When Ba₃HfTi₂O₉ [P4/mmm, #123] is calculated with MACE-MPA-0 (machine-learned potential) (remark: without LO-TO splitting), the highest Γ-point phonon frequency is 724 1/cm.
When Sc₂Te₂ClI [P3m1, #156] is calculated with PBE+D3(BJ), the calculated bandgap energy is 0.8 eV.
We ran PET-MAD-S 1.6 (machine-learned potential) on SbTe₃ [R3m, #160] (P = 8 GPa) (remark: doubtful: it relaxed to a cell whose proportions differ from the given one's by over 8%) and found that its cell volume per atom is 27 Å³ per atom.
When Ti₃Ta₂NbC₆ [P3m1, #156] ((0001) biaxial strain, ε = +2.4%) is calculated with SCAN, the electronic density of states near the Fermi level (within about 0.4 eV) is 0.279 states/eV per atom.
We ran r²SCAN on Ru4GeSi3 [R3] (+3% biaxial strain in the (0001) plane, other dimensions held) and found that its avg. NN distance rNN is 2.417 angstrom, its shortest Si–neighbor distance in the first coordination shell is 2.416 angstrom and its maximum first-shell Si–neighbour separation r_max is 3.050 angstrom.
We ran SevenNet-0 (machine-learned potential) on CsNaOs₄O₁₂ [I4̄m2, #119] (remark: doubtful) and found that its cell volume per atom is 15 Å³ per atom.
We ran SevenNet-l3i5 (machine-learned potential) on TiW₂B₆ [R3̄m, #166] and found that its E_f is -0.5 eV/atom.
When CoNi3Si4 [R3] (+1% uniaxial strain along [0001]) is calculated with LDA, the electronic density of states near the Fermi level (within about 0.2 eV) is 0.272 states/eV per atom, the total energy per atom referenced to zero strain is 0.808 meV per atom and the uniaxial stress σ (positive in tension) is 2.306 GPa.
We ran r²SCAN on a 2D form of V₂S₃Se (in-plane εxx = εyy = +2%) (remark: doubtful) and found that its ionization potential is 6.0 eV.
When CuSbTe₂ [R3m, #160] (P = 4 GPa) is calculated with WC (remark: doubtful: it relaxed to a cell whose proportions differ from the given one's by over 8%), the cell volume per atom is 23 Å³ per atom.
We ran HSE06 on YLiTi₂O₆ [Pmn2₁, #31] and found that its calculated Eg^dir is 4.501 eV.
We ran GGA-PBE on coloradoite (HgTe) and found that its Voigt–Reuss–Hill shear modulus is 13.04 GPa, its aggregate Young's modulus Y (VRH) is 34.73 GPa, its c11 is 44.35 GPa, its c12 is 29.61 GPa, its c44 is 19.09 GPa and its νH is 0.332. In the lab, it shows a shear modulus of 14.7 GPa, a Young's modulus of 39.4 GPa (290 K, Hill average from single-crystal stiffnesses), a C11 of 53.86 GPa (single crystal, 290 K, ultrasonic), a C12 of 36.6 GPa (zinc blende, 300 K), a C44 of 21.1 GPa (single crystal) and a Poisson's ratio of 0.344 (isotropic average of measured elastic constants).